{"formula": "ordered Cd0.5Zn0.5SiO3", "sg": "R3, #146", "xc": "SevenNet-l3i5 (machine-learned potential)", "atomic volume [A^3/atom]": 11}
{"formula": "Ca6VCo3O12", "sg": "C2", "xc": "PBE+U", "atomic volume [A^3/atom]": 12}
{"formula": "K2NiF4-type dipotassium manganese tetrafluoride", "xc": "PBEsol", "atomic volume [A^3/atom]": 16}
{"formula": "HfTiV2O8", "sg": "Cm", "case": "-1.2% biaxial strain in the (010) plane", "xc": "PBEsol", "atomic volume [A^3/atom]": 12}
{"formula": "ordered Hf1.5Zr1.5O", "sg": "C2, #5", "xc": "SevenNet-l3i5 (machine-learned potential)", "atomic volume [A^3/atom]": 18}
{"formula": "wurtzite indium(III) nitride", "xc": "PBEsol", "atomic volume [A^3/atom]": 15, "measured": "volume 15.39 Å³/atom (diffraction)"}
{"formula": "GeSi5", "sg": "P3m1", "case": "at 2 GPa", "xc": "PET-OMAD-S (machine-learned potential)", "atomic volume [A^3/atom]": 20}
{"formula": "Ba2LaCu2VO8", "sg": "P4/mmm, #123", "xc": "MACE-MPA-0 (machine-learned potential)", "atomic volume [A^3/atom]": 13}